DFT results

* tetragonal Sc4 Se3 Si1 (space group I4/mmm): PBEsol volume 20 Å³ per atom
* tetragonal Pb1 Sn4 (space group I4/m): MS-PBEl volume 28 Å³ per atom
* Al6P2AsSb3 (space group P3m1): optB88-vdW volume 26 Å³ per atom
* orthorhombic Ag10 Au1 Pt1 (space group Fmmm): HSE12s volume 18 Å³ per atom
* BaSrCu2As2 (space group P-3m1): HSE06 volume 24 Å³ per atom
* trigonal ordered In0.25Al0.75Sb (space group P3m1), +3% (11-20) biaxial strain: PET-OMat-S (machine-learned potential) volume 33 Å³ per atom
* hexagonal As3 Y1 Zn3 (space group P6_3/mmc): SevenNet-0 (machine-learned potential) volume 22 Å³ per atom
* tetragonal Ba2 O6 Ta1 Ti1 (space group P4/mmm): PBEsol+U volume 13 Å³ per atom
* Co4Pd (space group C2/m): PBEsol volume 11 Å³ per atom
* BaSiTeO6 (space group P-6c2): mBEEF volume 14 Å³ per atom
* triclinic As3 Mg2 P1 Pb1 Sn1 (space group P1): PET-OMAD-S (machine-learned potential) volume 28 Å³ per atom
* hexagonal LiO (dilithium peroxide) (space group P-62m): PBEsol volume 8 Å³ per atom; vs lab value: LiO (P63/mmc): volume = 8.37 Å³/atom (diffraction)
* WRu3Si4 (space group R3): SevenNet-l3i5 (machine-learned potential) volume 14 Å³ per atom
* tetragonal Ge1 Ti1 V1 (space group I4/mmm), under uniaxial strain of +0.5% in the [100] direction: PBEsol volume 15 Å³ per atom
* orthorhombic Au1 Bi1 Cs2 (space group Cmcm): LDA volume 39 Å³ per atom
* trigonal ordered Hf0.5Zr0.5SeTe (space group P-3m1), -1% (0001) biaxial strain: optB88-vdW volume 28 Å³ per atom
* L12 ScIr3: HSE12 volume 15 Å³ per atom
* rhombohedral Ba1 Si1 Sr1 Zn1 (space group R3m): PBEsol volume 33 Å³ per atom
* cubic Li3As (trilithium arsenide) (space group Pm-3n): vdW-DF2 volume 15 Å³ per atom; vs lab value: Li3As (P63/mmc): volume = 16.27 Å³/atom (diffraction)
* 1T-HfSe2 (space group P-3m1): r2SCAN+rVV10 volume 25 Å³ per atom
* tetragonal P1 Pt3 Sr1 (space group I4mm): MACE-MPA-0 (machine-learned potential) volume 19 Å³ per atom
* corundum-type manganic oxide: r2SCAN volume 10 Å³ per atom; vs lab value: Mn2O3 (Ia-3): volume = 10.43 Å³/atom (diffraction)
* defect chalcopyrite CdAl2Se4 (space group I-4): PBEsol volume 25 Å³ per atom; vs lab value: volume = 25.20 Å³/atom (diffraction)
* trigonal Al1 As2 In2 N1 (space group P3m1): PET-MAD-S 1.6 (machine-learned potential) volume 22 Å³ per atom
* orthorhombic Fe2 Mg1 O3 (space group Immm): MACE-MPA-0 (machine-learned potential) volume 11 Å³ per atom
* antiperovskite Ti3InN, -2% (001) biaxial strain: r2SCAN volume 15 Å³ per atom
* tetragonal Ag2 Ba1 O2 (space group I4_1/amd): HSE06 volume 19 Å³ per atom
* MgCd2Zn3Te6 (space group P3m1): MACE-MPA-0 (machine-learned potential) volume 33 Å³ per atom
* BeCN2 (space group I-42d), at 3 GPa: PET-OMat-S (machine-learned potential) volume 9 Å³ per atom
* trigonal C6 Hf2 V1 W3 (space group P3m1): r2SCAN volume 11 Å³ per atom
* orthorhombic Cu1 Ga1 Se1 Te1 (space group I2_12_12_1), +1.6% (100) biaxial strain: vdW-DF3-opt2 volume 25 Å³ per atom
* orthorhombic Ag1 Cs1 F5 K1 (space group Pmmm): r2SCAN volume 20 Å³ per atom